First-principles data

TlSbO3 [R-3]; PBE0@PBE; calculated smallest direct gap 4.118 eV
rhombohedral CdZnSn2O6 [R3]; GLLB-SC; calculated smallest direct gap 3.201 eV
tetragonal Al3InN4 [I4/mmm]; GGA-PBE; calculated smallest direct gap 3.245 eV
zinc-blende SiGe; GGA-PBE; calculated smallest direct gap 1.689 eV
wurtzite AlSb; HSE; calculated smallest direct gap 1.480 eV [measured: AlSb (F-43m): smallest direct gap 2.22 eV (300 K)]
BaBrI, sheet; HSEsol; calculated smallest direct gap 5.664 eV
α-LiAlO2 [R-3m], +2.4% uniaxial strain along [1-100], other dimensions held; LDA; calculated smallest direct gap 5.833 eV
t-HfO2, biaxially strained by +1% in the (110) plane; HSE06@PBE; calculated smallest direct gap 6.527 eV [measured: unstrained HfO2 (monoclinic, P21/c): smallest direct gap 5.61 eV (powder, 300 K, diffuse reflectance)]
rhombohedral GeSi5N8 [R-3m], at a pressure of 6 GPa; HSE06@PBE; calculated smallest direct gap 3.808 eV
Zr3Si3N8 [P-6]; HSE06@PBE; calculated smallest direct gap 3.290 eV
TiSiO4 [Cmmm], +4.5% uniaxial strain along [001], other dimensions held; GGA-PBE; calculated smallest direct gap 0.993 eV
rhombohedral HfGeSi2O8 [R3m]; GGA-PBE; calculated smallest direct gap 3.826 eV